Calculated properties

Experimentally, AgI (P63mc) has a band gap of 2.8 eV. DFT (PBE) predicts that β-AgI in P63mc has a calculated maximum bandgap in the neighbourhood of the Fermi energy of 1.362 eV and a calculated energy of the lowest unoccupied state relative to the highest occupied state of 1.362 eV.
Experimentally, bulk TiSi (Pnma) has a band gap of 0 eV (metallic, no gap). r2SCAN+rVV10 gives a (010)-oriented surface of TiSi in Cmmm (film thickness 16.8 Å) a calculated band gap Eg of 0.00 eV.
SevenNet-0 (machine-learned potential) gives Co replacing B in ScBSe3 in I-4m2 (1 in every 5, with -1.5% equibiaxial strain parallel to (001) in the ordered crystal's frame) a ΔE_sub of -0.34 eV.
DFT (PBEsol) predicts that a (110)-oriented surface of B2 FeRh (film thickness 4.2 Å) has a DOS within ~0.2 eV of EF of 0.851 states/eV per atom, an electron spin polarization in an energy window around EF of -40.62 % and a largest on-site spin moment of 3.163 μB.
PBE+D3(BJ) predicts that a (11-20)-oriented surface of ordered In0.5Ga0.5N in P3m1 (film thickness 5.0 Å) (remark: doubtful: it includes the strain energy of another functional's geometry) has a surface energy per unit area of 1.74 J m⁻².
In the lab, Co (Fm-3m) shows a mean surface energy of 2.282 J/m² (high temperature, near melting point). DFT (PBE) predicts that the (110) surface of Co in Fm-3m (12.4 Å film) has a surface energy per unit area of 2.47 J m⁻².
DFT (PBEsol) gives Cd replacing Cu (site 1 of 5) in Cu7Zn in P2/m (substituted fraction x = 1/28) a DOS within ~0.4 eV of EF of 0.303 states/eV per atom.
DFT (PBEsol) gives a (11-20)-oriented surface of GaAl3P3As in R3m (film thickness 7.8 Å) an IP of 5.52 eV.
PET-OMat-S+D3(BJ) (machine-learned potential) gives a two-dimensional (2D) nanosheet of ordered In0.75Ga0.25Se (remark: doubtful: the cell and its end members may not have kept one structure) a ΔE_mix vs. isostructural 2D InSe and 2D GaSe of 8.429 meV per atom.
DFT (PBEsol) predicts that N replacing C in ordered Si1.5Ge0.5C in Imm2 (x_N = 25%) has a cell parameter a of 3.028 Å, a unit-cell edge length b of 10.90 Å, a c-axis lattice parameter of 4.723 Å, an average distance from the dopant site to its 4 nearest neighbors of 1.978 Å and a per-atom volume change ΔV/V0 of -0.327 %.
In the lab, KF (Fm-3m) shows an ionisation energy of 10.44 eV (photoelectric threshold). DFT (PBE) gives a (001)-oriented surface of KF in Fm-3m (film thickness 8.1 Å) an IP of 5.99 eV.
DFT (PBEsol) gives ordered Sc0.6In0.4N in C2/m a smallest interatomic separation of 2.205 Å.